{"formula": "orthorhombic Al2SiO5", "sg": "#63", "case": "Al_{Si}^{0}, 48-atom cell", "xc": "DFT (LDA)", "remark": "doubtful: the moment doesn't fit the electron count, so bands are partly filled on this k-mesh", "theoretical widest band gap in the vicinity of the Fermi level [eV]": 5.561, "theoretical gap between the highest occupied and lowest unoccupied levels [eV]": 0.000, "experimental value": "undoped Al2SiO5 (Pnma): band gap 9.1 eV (single crystal, XPS valence edge plus core-level electron energy loss onset)"}